Calculated properties

orthorhombic CaPtSn (space group Pnma)
functional: DFT-r2SCAN
ΔH_f: -1.00 eV atom⁻¹

monoclinic Mg2In2Se5 (space group C2)
functional: DFT-r2SCAN
magnetization M: 0.00 Bohr magnetons per atom

LaNi4B (space group P6/mmm)
functional: DFT-PBE
ΔH_f: -0.41 eV atom⁻¹

rhombohedral RbYO2 (space group R-3m)
functional: DFT-r2SCAN
r2SCAN electronic dielectric constant: 3.45

elpasolite Cs2KBiCl6
functional: r2SCAN+rVV10
magnetization M: 0.00 Bohr magnetons per atom

hexagonal Ta3MoN4 (space group P-6m2)
functional: DFT-PBE
calculated bandgap: 0.00 eV

vulcanite CuTe (space group Pmmn)
functional: r2SCAN+rVV10
average volume per atom: 22.7 Å^3/atom
measured: volume = 22.45 Å³/atom (diffraction)

rhombohedral Li2MgZnP2 (space group R3m)
functional: DFT-HSE06
calculated bandgap: 2.03 eV